DFT results

- Ni2(SO4)3 (C2/c): DFT-HSE06 calculated smallest direct gap 0.35 eV
- trigonal Tl2NpBr6 (P-31m, #162): DFT-HSE06 calculated smallest direct gap 2.17 eV
- Y2Pa2Se7 (Imm2): DFT-r2SCAN calculated smallest direct gap 0.25 eV, calculated band gap including spin-orbit coupling 0.16 eV
- monoclinic NaLiMoF6 (C2/c, #15): DFT-HSE06 calculated smallest direct gap 2.35 eV
- Cs2CuHgCl6 (I4/mmm): r2SCAN+rVV10 calculated smallest direct gap 0.95 eV, calculated band gap including spin-orbit coupling 0.88 eV
- triclinic C12H22Se2Si2 (P-1, #2): DFT-HSE06 calculated smallest direct gap 4.62 eV, calculated band gap including spin-orbit coupling 4.51 eV
- trigonal InSnSe3 (P-31m, #162): DFT-HSE06 calculated smallest direct gap 1.29 eV, calculated band gap including spin-orbit coupling 0.71 eV, calculated minimum direct band gap with spin-orbit coupling 1.17 eV
- orthorhombic MgNiVO(PO4)2 (Pnma, #62): DFT-HSE06 calculated smallest direct gap 3.65 eV
- orthorhombic LiSeH (Ama2, #40): DFT-HSE06 calculated smallest direct gap 3.77 eV, calculated band gap including spin-orbit coupling 3.75 eV
- TlCuThSe3 (Cmcm): DFT-HSE06 calculated smallest direct gap 2.42 eV, calculated band gap including spin-orbit coupling 2.23 eV, calculated minimum direct band gap with spin-orbit coupling 2.39 eV
- tetragonal Tl2TeBr6 (P4/mnc, #128): DFT-HSE06 calculated smallest direct gap 2.84 eV, calculated band gap including spin-orbit coupling 2.44 eV, calculated minimum direct band gap with spin-orbit coupling 2.60 eV; vs observed: optical gap = 2.06 eV (optical)
- K2HfSnTe4 (P2/m): DFT-HSE06 calculated smallest direct gap 0.49 eV, calculated band gap including spin-orbit coupling 0.31 eV, calculated minimum direct band gap with spin-orbit coupling 0.43 eV
- triclinic CsNiHfS3 (P-1, #2): DFT-HSE06 calculated smallest direct gap 1.57 eV, calculated band gap including spin-orbit coupling 1.55 eV
- orthorhombic ordered BPNBr2Cl3 (Cmce, #64): DFT-HSE06 calculated smallest direct gap 4.52 eV, calculated band gap including spin-orbit coupling 4.39 eV
- monoclinic Pb(XeF2)3(PF6)2 (C2/m, #12): DFT-HSE06 calculated smallest direct gap 4.40 eV, calculated band gap including spin-orbit coupling 4.28 eV, calculated minimum direct band gap with spin-orbit coupling 4.30 eV
- monoclinic GeNb2Te4 (P2_1/c, #14): r2SCAN+rVV10 calculated smallest direct gap 0.33 eV, calculated band gap including spin-orbit coupling 0.09 eV
- monoclinic K2Pb2US6 (C2/m, #12): r2SCAN+rVV10 calculated smallest direct gap 1.05 eV, calculated band gap including spin-orbit coupling 0.84 eV
- hexagonal BaSr2In6O12 (P-6, #174): GW (G0W0@r2SCAN) calculated smallest direct gap 3.91 eV, Z(VBM) 0.77, Z(CBM) 0.83, calculated band gap including spin-orbit coupling 3.80 eV, calculated minimum direct band gap with spin-orbit coupling 3.90 eV
- monoclinic TiVO4 (Cm, #8): DFT-HSE06 calculated smallest direct gap 2.81 eV
- orthorhombic In2VBr4 (Pbam, #55): DFT-HSE06 calculated smallest direct gap 1.42 eV
- Sr2SnSbAs (P21/m): r2SCAN+rVV10 calculated smallest direct gap 0.86 eV, calculated band gap including spin-orbit coupling 0.47 eV
- tetragonal K2SrPa2O7 (I4/mmm, #139): DFT-HSE06 calculated smallest direct gap 5.17 eV, calculated band gap including spin-orbit coupling 4.65 eV, calculated minimum direct band gap with spin-orbit coupling 4.70 eV
- monoclinic C10H12Se4 (P2_1/c, #14): DFT-HSE06 calculated smallest direct gap 3.92 eV, calculated band gap including spin-orbit coupling 3.93 eV
- triclinic C8H14ClN3O4 (P-1, #2): DFT-HSE06 calculated smallest direct gap 4.75 eV, calculated band gap including spin-orbit coupling 4.74 eV
- tetragonal K4Ru2OCl10 (I4/mmm, #139): DFT-HSE06 calculated smallest direct gap 1.57 eV, calculated band gap including spin-orbit coupling 1.52 eV
- Fr2Te5 (C2/m): DFT-HSE06 calculated smallest direct gap 1.27 eV, calculated band gap including spin-orbit coupling 1.02 eV, calculated minimum direct band gap with spin-orbit coupling 1.17 eV
- orthorhombic C8H12CoN2O4S (Pmc2_1, #26): DFT-HSE06 calculated smallest direct gap 4.70 eV
- C18H14BrN3O2 (P-1): DFT-HSE06 calculated smallest direct gap 2.36 eV, calculated band gap including spin-orbit coupling 2.34 eV
- monoclinic C12H12B2F4N4O (P2_1, #4): DFT-HSE06 calculated smallest direct gap 3.07 eV, calculated band gap including spin-orbit coupling 2.87 eV
- tetragonal Ra2AtBrF2 (P4mm, #99): DFT-HSE06 calculated smallest direct gap 4.78 eV, calculated band gap including spin-orbit coupling 3.87 eV, calculated minimum direct band gap with spin-orbit coupling 3.87 eV
- orthorhombic Li2NpSe3 (Cmmm, #65): DFT-HSE06 calculated smallest direct gap 1.79 eV
- tetragonal ordered Cd0.5Zn0.5GeAs2 (I-4, #82): GW (G0W0@r2SCAN) calculated smallest direct gap 0.63 eV, Z(VBM) 0.74, Z(CBM) 0.75, calculated band gap including spin-orbit coupling 0.55 eV, calculated minimum direct band gap with spin-orbit coupling 0.55 eV